- tetragonal CoLaSb2 (P4/nmm, tetragonal): r²SCAN+rVV10 mean atomic volume 24.3 Å3/atom
- tetragonal gadolinium oxide bromide (P4/nmm, tetragonal): r²SCAN+rVV10 mean atomic volume 20.4 Å3/atom
- defect chalcopyrite zinc aluminum telluride: DFT (PBEsol) mean atomic volume 29.9 Å3/atom
- monoclinic copper aluminium disulphide (Cm, monoclinic): HSE06+D3 mean atomic volume 17.9 Å3/atom; vs experiment: CuAlS2 (I-42d): volume = 18.38 Å³/atom (diffraction)
- orthorhombic neodymium(III) phosphate (C222, orthorhombic): DFT (r2SCAN) mean atomic volume 14.5 Å3/atom; vs experiment: NdPO4 (P21/c): volume = 12.14 Å³/atom (diffraction)
- tetragonal AgGaS4Sn (I-4, tetragonal): r²SCAN+rVV10 mean atomic volume 23.6 Å3/atom
- KAgO (I4/mmm): DFT (r2SCAN) mean atomic volume 22.0 Å3/atom; vs experiment: volume = 22.40 Å³/atom (diffraction)
- BeInGaTe4 (I-4): r²SCAN+rVV10 mean atomic volume 30.0 Å3/atom
- hexagonal ordered Ba0.5Sr0.5Cu2 (P6/mmm, hexagonal): DFT (r2SCAN) mean atomic volume 23.1 Å3/atom
- tetragonal BaIr2Si2 (I4/mmm, tetragonal): DFT (PBE) mean atomic volume 20.6 Å3/atom
- SmRu2Be2 (I4/mmm): DFT (r2SCAN) mean atomic volume 15.2 Å3/atom
- tetragonal BaRu4Sc2Ti3 (P4/nmm, tetragonal): DFT (r2SCAN) mean atomic volume 21.9 Å3/atom
- tetragonal Cd2GeS4 (I-42m, tetragonal): HSE06+D3 mean atomic volume 24.1 Å3/atom
- tetragonal Au2NpSi2 (I4/mmm, tetragonal): DFT (r2SCAN) mean atomic volume 18.8 Å3/atom; vs experiment: volume = 18.44 Å³/atom (diffraction)
- Ir3P2 (P4/nmm): DFT (r2SCAN) mean atomic volume 16.4 Å3/atom
- LaRhSi (P4/nmm): DFT (PBE) mean atomic volume 21.4 Å3/atom